Computed values

Calculations on Cl4Cs2O2U (space group C2/m, no. 12) (+1.5% biaxial strain in the (001) plane) with HSE yield a calculated electronic band gap of 4.22 eV. With r²SCAN, we obtain for Sc5Ag4In (space group P4/mmm) (+1.5% biaxial strain in the (001) plane) an out-of-plane strain ε⊥ for the (001) orientation of -1.852 %. Calculations on AlClS (space group R3m, no. 160) (-0.8% uniaxial strain along [11-20]) with HSE06+D3 yield a lowest photon energy hν with α ≥ 10 μm⁻¹ of 6.131 eV, a reflectivity R(λ = 589 nm) of 10.07 %, a refractive index at 589 nm of 1.930, an extinction coefficient at 589 nm of 0.000, a refractive index at 193 nm of 2.725 and an extinction coefficient at 193 nm of 0.274. Calculations on PtS (space group P42/mmc, no. 131) with GGA-PBEsol yield a formation energy from the elements of -0.47 eV atom⁻¹. As measured, PtS (P42/mmc) has a formation enthalpy of -81.6 kJ/mol (cooperite). Calculations on Cu2S2Se2TiZn (space group Fmm2, no. 42) with BEEF-vdW yield an atomic volume of 21.3 Å^3/atom. Calculations on BiFe5Se4 (space group Immm, no. 71) with PET-OMat-S (machine-learned potential) (remark: not the ground state) yield an atomic volume of 18.1 Å^3/atom. Calculations on Ag2Au9Cu (space group Cmmm, no. 65) (at 16 GPa) with r²SCAN yield a lattice parameter b of 11.96 Å, a cell parameter along the c axis of 7.994 Å, a calculated density of 18.19 g cm⁻³, an average nearest-neighbor distance ⟨dNN⟩ of 2.756 Å, a minimum first-shell distance around Cu of 2.729 Å and a relative change in volume ΔV/V0 of -8.262 %. With HSE, we obtain for Ag2O4SiZn (space group Pc, no. 7) (+1% biaxial strain in the (010) plane) a calculated electronic band gap of 2.25 eV. Calculations on AgCoCuSn (space group Pmmm, no. 47) with r²SCAN yield a calculated density of 9.818 g cm⁻³, an average nearest-neighbor distance ⟨dNN⟩ of 2.644 Å, an a-axis length of 3.502 Å, a lattice parameter b of 3.963 Å, a cell parameter along the c axis of 4.253 Å and a mean distance d_avg of the 12 nearest atoms from the Co site of 2.769 Å. With rev-vdW-DF2, we obtain for B2 VRu (space group Pm-3m) a calculated electronic band gap of 0.00 eV. As measured, it has a band gap of 0 eV (CsCl type, a metal, no gap). With HSE06+BSE, we obtain for BaO3Si (space group R-3m, no. 166) (+1.5% biaxial strain in the (0001) plane, other dimensions held) a n_BSE(589 nm) of 1.976. As measured, unstrained BaO3Si (amorphous) has a refractive index of 1.646 (at 589 nm). With HSE, we obtain for BaISe (space group Immm, no. 71) (on the lattice of BaSeBr) a calculated direct gap Eg,dir of 2.916 eV. With r2SCANh, we obtain for AsGa4P2Sb (space group P3m1, no. 156) (+1.5% biaxial strain in the (0001) plane) a calculated direct gap Eg,dir of 0.300 eV. Calculations on C2GeMo4P (space group P-6m2, no. 187) with PET-OMat-S (machine-learned potential) yield a bulk modulus B0 of 209 GPa. Calculations on F5Nb (space group P4/n, no. 85) (at 3 GPa) with HSE06+D3 yield a relative change in volume ΔV/V0 of -12.65 %. With GGA-PBEsol, we obtain for In7Te10 (space group R32) (+1.5% biaxial strain in the (0001) plane) a calculated electronic band gap of 0.84 eV. Calculations on FeNTi2 (space group P63/mmc, no. 194) with DFT-LDA (remark: doubtful) yield an atomic volume of 10.9 Å^3/atom. Calculations on Zr4MoN4 (space group I4/m) (+0.75% biaxial strain in the (001) plane) with PET-MAD-S 1.6 (machine-learned potential) yield an atomic volume of 13.0 Å^3/atom. Calculations on AuV8 (space group I4/mmm, no. 139) (-1% uniaxial strain along [001]) with GGA-PBEsol yield an atomic volume of 13.3 Å^3/atom. Calculations on Sn3SiC (space group Cm) with MS-B86bl yield a DOS near EF (about ±0.2 eV) of 0.111 states/eV per atom. Calculations on As2Se3 (space group P-3m1) with rev-vdW-DF2 yield an elastic modulus C33 of 46.71 GPa, an elastic modulus C44 of 9.56 GPa and a ν_VRH of 0.285. Measurements on As2Se3 (amorphous) find a Poisson's ratio of 0.294 (298 K). With HSE06+D3, we obtain for C9H6CrO3 (space group P21/m, no. 11) (at 2 GPa) an a-axis length of 5.793 Å, a lattice parameter b of 10.50 Å, a cell parameter along the c axis of 6.267 Å, a calculated density of 1.892 g cm⁻³, an average nearest-neighbor distance ⟨dNN⟩ of 1.142 Å and a minimum first-shell distance around C of 1.076 Å. In the lab, C9H6CrO3 (P21/m) shows a = 6.023, b = 10.94, c = 6.517 Å (single crystal, 100 K, single-crystal X-ray diffraction, on the paper's own axes). Calculations on C16H8N2 (space group P-1, no. 2) (at 1 GPa) with HSE06+D3 yield a calculated electronic band gap of 2.05 eV. Calculations on CGe4Si4Sn (space group Cm, no. 8) with r²SCAN yield a minimum first-shell distance around Ge of 2.362 Å and a maximum first-shell bond length around germanium of 2.628 Å. With HSE, we obtain for VIr3 (space group Pm-3m) (at 2 GPa) a θD from elastic constants of 497.2 K. Calculations on BaSe4SrTl4 (space group P2/m, no. 10) (on the lattice of BaSrTl4S4) with N12 yield an electron band mass of 0.40 m0. With TM, we obtain for Se4Sn5Te (space group C2/m, no. 12) (at 3 GPa) an atomic volume of 25.9 Å^3/atom. With r²SCAN, we obtain for BiK2S4Y (space group P2/m, no. 10) a formation energy from the elements of -1.57 eV atom⁻¹. With r²SCAN, we obtain for Cu6GaSb (space group Pmm2, no. 25) (at 5 GPa) a DOS near EF (about ±0.2 eV) of 0.252 states/eV per atom. Calculations on As3Ga2In2P (space group F-43m, no. 216) with r²SCAN yield an energy relative to the Cmm2 ordering of 13.38 meV per atom. Calculations on AsTe2 (space group R-3m) with r2SCAN+D4 (remark: doubtful: it includes the strain energy of another functional's geometry) yield a formation energy from the elements of 0.11 eV atom⁻¹. Calculations on BaCdLaSrTe4 (space group Imma, no. 74) (Imma order with 100% unlike pairs) with r²SCAN yield an atomic volume of 36.0 Å^3/atom.